First-principles data

crystal	symmetry	case	functional	remark	computed E<sub>g</sub> [eV]	measured
orthorhombic lead zirconium tin oxide Pb<sub>3</sub>Zr<sub>2</sub>SnO<sub>9</sub>	Amm2	-	PBE+U	-	2.62	-
rhombohedral ordered RuGe<sub>0.25</sub>Si<sub>0.75</sub>	R3	-	r²SCAN	-	0.24	-
tetragonal niobium oxide NbO<sub>2</sub>	I4<sub>1</sub>/a	+1.5% equibiaxial strain in (001), other strain components zero	PBEsol	doubtful: the gap is so narrow that the bands may be crossed or inverted	0.11	NbO2 (distorted rutile, body-centred tetragonal, I41/a): band gap = 0.85 eV (film, optical absorption)
2H-WS2	P63/mmc	-1.5% biaxial strain in the (0001) plane	optB88-vdW	-	1.06	unstrained WS2 (P63/mmc): band gap = 1.49 eV (scanning tunnelling spectroscopy)
tetragonal ordered InP<sub>0.5</sub>As<sub>0.5</sub>	P-4m2	-	HSE06@PBE	-	0.92	-
MgZnO2	P3m1	-	HSE06@PBE	-	3.47	Mg0.5Zn0.5O (alloy): band gap = 4.5 eV (film)
AlB5N4P2	Amm2	at 4.5 GPa	HSE06@PBE	-	1.16	-
Ba2YGaTe5	Cmc21	-2.4% uniaxial strain along [001]	HSE06@PBE	-	0.89	unstrained Ba2YGaTe5 (Cmc21): band gap = 1.08 eV (powder, diffuse reflectance)
monoclinic C<sub>2</sub>N<sub>2</sub>Nb<sub>3</sub>W	Pm	-	PBEsol	-	0.00	-
trigonal Bi<sub>4</sub>P<sub>2</sub>SeTe<sub>5</sub>	P3m1	(10-10) biaxial strain, ε = +1%	optB88-vdW	-	0.00	-
Hg3Bi2	P-3m1	-	PBE	-	0.00	-
monoclinic PbS<sub>2</sub>Se<sub>2</sub>W	P2/m	keeping the SnWS<sub>2</sub>Se<sub>2</sub> lattice	rev-vdW-DF2	-	0.00	-
tetragonal iron cobalt nitride Fe<sub>2</sub>Co<sub>2</sub>N	P4/mmm	-3.6% equibiaxial strain in (001), other strain components zero	LAK	-	0.00	-
gallium nitride GaN	-	2D sheet	PBE0@PBE	-	4.34	-
tetragonal gallium tantalum niobium oxide Ga<sub>2</sub>TaNbO<sub>8</sub>	I-4m2	-	LDA	-	3.28	-
tetragonal ordered Hf<sub>0.5</sub>Zr<sub>0.5</sub>O<sub>2</sub>	P-4m2	-1.5% uniaxial deformation along [001], cell otherwise fixed	AM05	-	4.12	-